[DFT (r2SCAN)] BaCaSi [Pnma]: volume = 33.1 Å³/atom
[r2SCAN+U] double perovskite Ba2MnMoO6 [Fm-3m]: volume = 13.8 Å³/atom; vs measured: volume 13.69 Å³/atom (diffraction)
[DFT (r2SCAN)] β-mercuric sulfide [F-43m, No. 216]: volume = 26.0 Å³/atom; vs measured: volume 25.05 Å³/atom (diffraction)
[DFT (r2SCAN)] orthorhombic B4PtRh4Sr2 [Fmmm, No. 69]: volume = 14.4 Å³/atom
[r2SCAN+U] monoclinic CCuLi3O7P [P2_1/m, No. 11]: volume = 9.9 Å³/atom
[hybrid DFT (HSE06)] orthorhombic CaSb2O6 (calcium metaantimonate) [Pbcn, No. 60]: volume = 12.7 Å³/atom; vs measured: CaSb2O6 (P-31m): volume 13.27 Å³/atom (294 K, diffraction)
[r2SCAN+U] Co2(TeO3)F2 [Pnma]: volume = 12.6 Å³/atom; vs measured: volume 12.46 Å³/atom (293 K, diffraction)
[DFT (r2SCAN)] antiperovskite rubidium auride oxide: volume = 33.4 Å³/atom; vs measured: volume 33.29 Å³/atom (diffraction)
[DFT (r2SCAN)] La2Zr2O7 [Fd-3m]: volume = 14.4 Å³/atom; vs measured: volume 14.26 Å³/atom (diffraction)
[DFT (r2SCAN)] orthorhombic CuN2NiSr2 [Pmmm, No. 47]: volume = 16.9 Å³/atom
[DFT (r2SCAN)] LiScSi2O6 [C2/c]: volume = 11.0 Å³/atom; vs measured: volume 11.01 Å³/atom (diffraction)
[r2SCAN+rVV10] triclinic CoC2PO4NH6 [P-1, No. 2]: volume = 8.7 Å³/atom; vs measured: volume 9.06 Å³/atom (293 K, diffraction)
[hybrid DFT (HSE06)] monoclinic Ca2Fe7O11 [C2/m, No. 12]: volume = 10.6 Å³/atom
[DFT (PBEsol)] Cr3Si [Pm-3n]: volume = 11.1 Å³/atom; vs measured: volume 11.81 Å³/atom (diffraction)
[DFT (r2SCAN)] spinel magnesium cobaltite: volume = 9.4 Å³/atom
[r2SCAN+rVV10] monoclinic Mg2N8Si5 [Cc, No. 9]: volume = 11.2 Å³/atom
[DFT (r2SCAN)] orthorhombic Gd3O7Ru [Cmcm, No. 63]: volume = 13.1 Å³/atom; vs measured: volume 13.11 Å³/atom (diffraction)
[DFT (r2SCAN)] MoSi2-type Ti2Pd [I4/mmm]: volume = 15.9 Å³/atom; vs measured: volume 16.00 Å³/atom (diffraction)
[DFT (r2SCAN)] orthorhombic FeVZr [Amm2, No. 38]: volume = 15.7 Å³/atom
[DFT (r2SCAN)] Y2FeIr3 [P63/mmc]: volume = 17.6 Å³/atom
[r2SCAN+rVV10] monoclinic NaSi (sodium silicide) [C2/c, No. 15]: volume = 23.2 Å³/atom; vs measured: volume 24.23 Å³/atom (293 K, diffraction)
[DFT (r2SCAN)] tetragonal AgF4Sr [I4/mcm, No. 140]: volume = 15.4 Å³/atom
[DFT (r2SCAN)] orthorhombic Ga2O5Sr2 [Pbca, No. 61]: volume = 14.3 Å³/atom
[DFT (r2SCAN)] Fe3Ni13 [P4/mmm]: volume = 10.8 Å³/atom
[DFT (r2SCAN)] Co4Ga3Ge [Im-3m]: volume = 11.7 Å³/atom
[DFT (r2SCAN)] monoclinic CuSi2Zr2 [C2/m, No. 12]: volume = 16.3 Å³/atom
[DFT (r2SCAN)] tetragonal LiNaS [P4/nmm, No. 129]: volume = 17.4 Å³/atom
[DFT (r2SCAN)] hexagonal B2Co3Y [P6/mmm, No. 191]: volume = 10.8 Å³/atom; vs measured: volume 11.18 Å³/atom (diffraction)
[DFT (r2SCAN)] orthorhombic AlCo2Er2 [Immm, No. 71]: volume = 18.0 Å³/atom
[DFT (r2SCAN)] rhombohedral MgMnN2 [R-3m, No. 166]: volume = 9.1 Å³/atom
[r2SCAN+rVV10] orthorhombic BaSiO3 (barium metasilicate) [Pnma, No. 62]: volume = 15.7 Å³/atom
[r2SCAN+U] RbNa2FeO3 [Pnma]: volume = 15.2 Å³/atom